First-principles data

We ran r2SCAN on Cu2AlGaTe4 (space group I-4) and found that its volume is 27 Å³/atom.
When MnP-type NiSi (space group Pnma) (+2% uniaxial strain along [100]) is calculated with r2SCAN, the volume is 12 Å³/atom. Experimentally, unstrained NiSi (Pnma) has a volume of 12.15 Å³/atom (diffraction).